DFT results

r2SCAN meta-GGA gives Zr6PdSn2 (P31m, trigonal) a unit-cell parameter a of 8.015 Å and a cell parameter along the c axis of 3.574 Å. r2SCAN meta-GGA gives substitutional arsenic on the tellurium site (As_Te) (next to 1 Be and 3 Zn) in BeZnTe2 (Pmn2_1, orthorhombic) (1 in 16) a unit-cell parameter a of 4.122 Å, a cell parameter along the b axis of 8.291 Å, a cell parameter along the c axis of 5.854 Å, an average distance from the dopant site to its 4 nearest neighbors of 2.351 Å and a volumetric strain based on volume per atom of -1.804 %. HSE06 hybrid DFT gives KScSe2 (R-3m) a unit-cell parameter a of 3.993 Å, a cell parameter along the c axis of 22.74 Å, a calculated density of 3.839 g/cm3, an average nearest-neighbor distance of 2.870 Å and a shortest interatomic distance d_min of 2.738 Å. r2SCAN meta-GGA gives substitutional carbon on the phosphorus site (C_P) (site 1 of 4) in GaAl5P4As2 (Cm, monoclinic) (25% C) a unit-cell parameter a of 14.39 Å, a cell parameter along the b axis of 3.666 Å, a cell parameter along the c axis of 9.194 Å, an average distance from the dopant site to its 4 nearest neighbors of 2.029 Å and a volumetric strain based on volume per atom of -8.400 %. r2SCAN meta-GGA gives Ta2Mo (P4/mmm) a unit-cell parameter a of 3.235 Å, a cell parameter along the c axis of 9.805 Å, a calculated density of 14.82 g/cm3, an average nearest-neighbor distance of 2.787 Å and an average nearest-neighbor distance around Mo (CN = 8) of 2.783 Å. r2SCAN meta-GGA gives AgCu2Al2 (P4/mbm, tetragonal) a unit-cell parameter a of 7.146 Å, a cell parameter along the c axis of 2.770 Å, a calculated density of 6.783 g/cm3, an average nearest-neighbor distance of 2.542 Å and a shortest interatomic distance d_min of 2.485 Å. DFT (PBEsol) gives Au3Sb2 (Ibam) a unit-cell parameter a of 6.637 Å, a cell parameter along the b axis of 11.35 Å and a cell parameter along the c axis of 5.835 Å. r2SCAN meta-GGA gives substitutional antimony on the bismuth site (Sb_Bi) in Ba2In2Bi2P (C2/m, monoclinic) (1 in 8) a unit-cell parameter a of 13.16 Å, a cell parameter along the b axis of 4.362 Å, a cell parameter along the c axis of 8.680 Å, an average distance from the dopant site to its 5 nearest neighbors of 3.271 Å and a volumetric strain based on volume per atom of -0.618 %. r2SCAN meta-GGA gives Sr2CaSnTe4 (P2/m, monoclinic) a unit-cell parameter a of 8.030 Å, a cell parameter along the b axis of 4.631 Å and a cell parameter along the c axis of 8.046 Å. DFT (PBEsol) predicts that substitutional tellurium on the bismuth site (Te_Bi) in indium bismuthide (P4/nmm, tetragonal) (1 in 16) has a unit-cell parameter a of 4.929 Å, a cell parameter along the c axis of 4.831 Å, an average distance from the dopant site to its 4 nearest neighbors of 3.043 Å and a volumetric strain based on volume per atom of 0.258 %. HSE06 hybrid DFT predicts that UBi2O6 (P-3m1, trigonal) has a unit-cell parameter a of 3.894 Å, a cell parameter along the c axis of 9.400 Å, a calculated density of 10.12 g/cm3, an average nearest-neighbor distance of 2.187 Å and a shortest interatomic distance d_min of 1.951 Å. r2SCAN meta-GGA gives HfZr2Ta3N6 (P3m1, trigonal) a unit-cell parameter a of 3.048 Å and a cell parameter along the c axis of 16.67 Å. r2SCAN meta-GGA predicts that Cd3HgTe4 (Amm2, orthorhombic) has a unit-cell parameter a of 4.658 Å, a cell parameter along the b axis of 9.283 Å and a cell parameter along the c axis of 13.07 Å. r2SCAN+D3(BJ) predicts that NbWSnS6 (Cm, monoclinic) has a unit-cell parameter a of 12.40 Å, a cell parameter along the b axis of 3.352 Å, a cell parameter along the c axis of 9.907 Å, a calculated density of 5.394 g/cm3, an average nearest-neighbor distance of 2.459 Å and a conventional-cell β of 118.5 °. rVV10 predicts that substitutional gallium on the platinum site (Ga_Pt) (next to 6 Se) in Pt4S4Se3Te (P3m1, trigonal) (1 in 12) has a unit-cell parameter a of 3.759 Å, a cell parameter along the c axis of 20.48 Å, an average distance from the dopant site to its 6 nearest neighbors of 2.619 Å and a volumetric strain based on volume per atom of -0.779 %. r2SCAN meta-GGA gives substitutional germanium on the indium site (Ge_In) (next to 2 Ir) in BaIrIn4 (Pmma, orthorhombic) (1 in 16) a unit-cell parameter a of 8.567 Å, a cell parameter along the b axis of 4.449 Å, a cell parameter along the c axis of 7.978 Å, an average distance from the dopant site to its 2 nearest neighbors of 2.352 Å and a volumetric strain based on volume per atom of -1.287 %. DFT (PBEsol) predicts that Te substituting for Se in MnFe3Se4 (P-42m) (1 in 16) has a unit-cell parameter a of 5.350 Å, a cell parameter along the c axis of 5.318 Å, an average distance from the dopant site to its 4 nearest neighbors of 2.516 Å and a volumetric strain based on volume per atom of 1.160 %. r2SCAN+D3(BJ) gives Nb2WMo2S10 (Cm, monoclinic) a unit-cell parameter a of 12.19 Å, a cell parameter along the b axis of 3.247 Å, a cell parameter along the c axis of 14.44 Å, a calculated density of 5.324 g/cm3, an average nearest-neighbor distance of 2.411 Å and a conventional-cell β of 105.8 °. r2SCAN meta-GGA predicts that SrCu3O4 (P4/mmm) has a unit-cell parameter a of 5.458 Å and a cell parameter along the c axis of 3.562 Å. In the lab, SrCu3O4 (P4/mmm) shows a = 5.42 Å (film, 30 nm, electron diffraction). r2SCAN meta-GGA gives substitutional indium on the aluminum site (In_Al) in B2 cobalt aluminide (Pm-3m, cubic) (1 in 16) a unit-cell parameter a of 2.843 Å, an average distance from the dopant site to its 8 nearest neighbors of 2.523 Å and a volumetric strain based on volume per atom of 2.102 %. r2SCAN meta-GGA predicts that Bi substituting for Zn in ZnGaAlS4 (I-4) (1 in 5) has a unit-cell parameter a of 5.478 Å, a cell parameter along the c axis of 10.21 Å, an average distance from the dopant site to its 4 nearest neighbors of 2.756 Å and a volumetric strain based on volume per atom of 4.806 %. r2SCAN meta-GGA predicts that Al substituting for Ni in ZrNi2Si2 (I4/mmm) (1 in 10) has a unit-cell parameter a of 3.737 Å, a cell parameter along the c axis of 9.838 Å, an average distance from the dopant site to its 4 nearest neighbors of 2.413 Å and a volumetric strain based on volume per atom of 1.337 %. r2SCAN meta-GGA gives MgNi2Al (Fm-3m, cubic) a unit-cell parameter a of 5.856 Å. r2SCAN meta-GGA predicts that B substituting for C (next to 3 Hf and 3 Ti) in Hf3TiC2S2 (P3m1) (1 in 8) has a unit-cell parameter a of 3.352 Å, a cell parameter along the c axis of 11.84 Å, an average distance from the dopant site to its 6 nearest neighbors of 2.278 Å and a volumetric strain based on volume per atom of 0.660 %. r2SCAN meta-GGA predicts that Ba2LaNbO6 (R-3, rhombohedral) has a unit-cell parameter a of 6.155 Å and a cell parameter along the c axis of 14.79 Å. HSE06 hybrid DFT predicts that Pb4SSe2Te (R3m, rhombohedral) has a unit-cell parameter a of 4.387 Å, a cell parameter along the c axis of 43.00 Å, a calculated density of 7.970 g/cm3, an average nearest-neighbor distance of 3.074 Å and a shortest interatomic distance d_min of 3.015 Å. r2SCAN+D3(BJ) gives substitutional silicon on the germanium site (Si_Ge) in germanium(IV) sulfide (P4_2/nmc, tetragonal) (1 in 8) a unit-cell parameter a of 3.460 Å, a cell parameter along the c axis of 11.03 Å, an average distance from the dopant site to its 4 nearest neighbors of 2.152 Å and a volumetric strain based on volume per atom of -0.710 %. r2SCAN meta-GGA predicts that HfPt2NiSi4 (Pm) has a unit-cell parameter a of 5.417 Å, a cell parameter along the b axis of 3.706 Å and a cell parameter along the c axis of 5.944 Å. r2SCAN meta-GGA predicts that Na substituting for Nb (5-fold site) in Ba2Nb5O9 (P4/mmm) (1 in 10) has a unit-cell parameter a of 4.189 Å, a cell parameter along the c axis of 12.32 Å, an average distance from the dopant site to its 5 nearest neighbors of 2.172 Å and a volumetric strain based on volume per atom of 1.126 %. r2SCAN meta-GGA predicts that substitutional silicon on the aluminum site (Si_Al) in NbPd2Al (P4/mmm, tetragonal) (1 in 8) has a unit-cell parameter a of 2.874 Å, a cell parameter along the c axis of 7.290 Å, an average distance from the dopant site to its 12 nearest neighbors of 2.659 Å and a volumetric strain based on volume per atom of -0.250 %. r2SCAN meta-GGA gives Ir7Ga (Fm-3m, cubic) a unit-cell parameter a of 7.683 Å. r2SCAN meta-GGA predicts that substitutional vanadium on the zirconium site (site 3 of 3) in Zr3TaWC5 (R3m, rhombohedral) (1 in 12) has a unit-cell parameter a of 3.232 Å, a cell parameter along the c axis of 39.46 Å, an average distance from the dopant site to its 6 nearest neighbors of 2.251 Å and a volumetric strain based on volume per atom of -1.077 %.